## orthorhombic silicon dioxide (SiO2) (space group Pbca)
DFT-r2SCAN results
remark: without LO-TO splitting
highest-frequency Γ mode without LO–TO splitting: 993 1/cm
experiment: SiO2 (P42/mnm): highest zone-centre phonon = 966.2 cm⁻¹ (Raman)

## trigonal K3ClBr2 (space group P-3m1)
DD-r2SCANH results
calculated min. direct gap: 7.797 eV